Simulation summary

Formula; Space group; System; Theory; Remark; Result; experimental value
Cs4Pt2S2TeSe; Cm; -; PBEsol; -; B0 30 GPa; -
Sr2Fe2OS2Cl2; I4/mmm; +2% uniaxial strain along [001]; MACE-MPA-0 (machine-learned potential); -; volume per atom 21.0 Å^3/atom; -
MgCN2; R-3m; -; HSE12s; -; calculated energy gap 5.22 eV; -
BaBiCaF; P4/nmm, tetragonal; -; r²SCAN+SOC; -; formation energy from the elements -2.21 eV atom⁻¹; -
BaGe2YZn2; P-3m1, trigonal; -; MACE-MPA-0 (machine-learned potential); -; B0 52 GPa; -
Ca2SnTe3; P-3m1, trigonal; -; MACE-MPA-0 (machine-learned potential); without LO-TO splitting; maximum zone-center phonon frequency (no LO-TO splitting) 201 cm⁻¹; -
C2HfMo3N2; P3m1, trigonal; -; MACE-MPA-0 (machine-learned potential); -; volume per atom 10.8 Å^3/atom; -
AuKNa2S2; Pnnm, orthorhombic; -; N12; -; volume per atom 27.8 Å^3/atom; -
stannite-type copper zinc tin sulfide; -; ε_[100] = +0.75%, uniaxial; PET-OMat-S (machine-learned potential); -; volume per atom 20.4 Å^3/atom; unstrained Cu2ZnSnS4 (I-4): volume 20.02 Å³/atom (293 K, diffraction)
CsCaLaI6; P312; -; PET-MAD-S 1.6 (machine-learned potential); -; volume per atom 54.3 Å^3/atom; -
dimolybdenum nitride; Pnnm, orthorhombic; -; r²SCAN+SOC; -; formation energy from the elements -0.31 eV atom⁻¹; Mo2N (I41/amd): formation enthalpy -81.9 kJ/mol (at 298 K, by combustion calorimetry)
N6Ti2VZr3; P-3m1, trigonal; -; r2SCAN; -; formation energy from the elements -1.75 eV atom⁻¹; -
KAlSbH; R3m; -; r2SCAN; -; me* 0.39 m₀; -
Ti; P6/mmm; +1.2% uniaxial strain along [1-100]; r2SCAN; without LO-TO splitting; maximum zone-center phonon frequency (no LO-TO splitting) 234 cm⁻¹; -
TlPbI3; R-3; -; HSE06; without LO-TO splitting; maximum zone-center phonon frequency (no LO-TO splitting) 95 cm⁻¹; -
Hg3Mg3S4Se2; Cm, monoclinic; with the lattice vectors of Cd3Hg3Se2S4; OFR2; -; calculated direct band gap 0.858 eV; -
CHf2NZr2; Cmmm, orthorhombic; -; optB88-vdW; -; calculated energy gap 0.00 eV; -
ordered PbSe0.5Te0.5; R-3m, rhombohedral; -; r2SCAN; -; "cell length a 4.495 angstrom; unit cell dimension c 43.99 angstrom; calculated density 8.038 g cm⁻³; ⟨dNN⟩ 3.160 angstrom; smallest first-neighbour distance of tellurium 3.243 angstrom; longest center-to-vertex distance in the Te coordination polyhedron 3.247 angstrom"; -
GePt2; P63/mmc, hexagonal; -; HSE06; -; volume per atom 15.5 Å^3/atom; -
AgIr3Ru2; P4/mmm, tetragonal; -; PBEsol; -; B0 292 GPa; -
Hg2STe4Zn3; R3m, rhombohedral; -; Stillinger-Weber (force field); without LO-TO splitting; maximum zone-center phonon frequency (no LO-TO splitting) 390 cm⁻¹; -
Y4Si3Ge; Cm; -; WC; -; density of electronic states g(E) within roughly 0.4 eV on either side of the Fermi level 0.542 states/eV per atom; -
AgBi2Sc3Se8; R3m, rhombohedral; -; PBEsol; -; volume per atom 26.7 Å^3/atom; -
C2N4NbZr5; Amm2, orthorhombic; -; PBEsol; -; Debye temperature from elastic constants 484.4 K; -
cesium trichlorostannate; I4/mcm, tetragonal; -; PBEsol; -; formation energy from the elements -1.51 eV atom⁻¹; -
Ba2Ga3Si; P6/mmm, hexagonal; -; PBEsol; -; volume per atom 26.8 Å^3/atom; -
HgMgSe4Zn2; P-4m2, tetragonal; (001) biaxial strain, ε = -1.5%; PET-OMat-S (machine-learned potential); -; volume per atom 25.8 Å^3/atom; -
As2Bi4Se3; P-3m1, trigonal; ε_[1-100] = -2%, uniaxial; rVV10; -; "ΔE vs. the undeformed cell 2.575 meV/atom; stress along the uniaxial loading direction (positive for tension) -1.407 GPa"; -
B2Co2NSr; I4/mmm, tetragonal; at 5 GPa; HSE06; -; calculated energy gap 0.00 eV; -
CuIrMg4; I422, tetragonal; -; r2SCAN; -; density of electronic states g(E) within roughly 0.2 eV on either side of the Fermi level 0.205 states/eV per atom; -
Mo3IrAgAl3; P3m1; -; LDA; doubtful: the average over energy may be far from the value at the Fermi level itself, and can even change the other way; density of electronic states g(E) within roughly 0.2 eV on either side of the Fermi level 0.548 states/eV per atom; -
BiSbSeTe2; P2/m, monoclinic; ε_[010] = +0.75%, uniaxial; LDA; -; volume per atom 30.1 Å^3/atom; -